First-principles data

Formula  Space group  Case  experiment  Theory  Remark  Result
rhombohedral zinc zirconate  R3c, No. 161  -  -  r2SCANh  -  calculated band gap 5.3 eV
rhombohedral CdAlAsTe  R3m, No. 160  -  -  r2SCAN  without LO-TO splitting  highest Γ-point phonon frequency 313 cm^-1
alpha-stannous sulfide  -  (100) in-plane biaxial strain of +2%  unstrained SnS (Pnma): volume = 24.19 Å³/atom (diffraction)  PET-OMAD-S (machine-learned potential)  doubtful: it relaxed to a cell whose proportions differ from the given one's by over 8%  cell volume per atom 24 A^3/atom
monoclinic Sr₄As₂ClBr  P2/m, No. 10  under biaxial strain of +2% in the (100) plane, other dimensions fixed  -  WC  -  calculated band gap 1.2 eV
cubic TiRuAl₂  F4̄3m, No. 216  under biaxial strain of +2.4% in the (001) plane, other dimensions fixed  -  PBE0  -  calculated lowest direct bandgap 1.448 eV
NbNi2  P6/mmm  at 12 GPa  -  r2SCAN  -  calculated band gap 0.0 eV
CsKHgSe2  I-4m2  -  -  HSE06  -  cell volume per atom 35 A^3/atom
rhombohedral Cd₃Zn₄Te₇  R3m, No. 160  -  -  GW (G₀W₀@r2SCAN)  -  calculated band gap 1.9 eV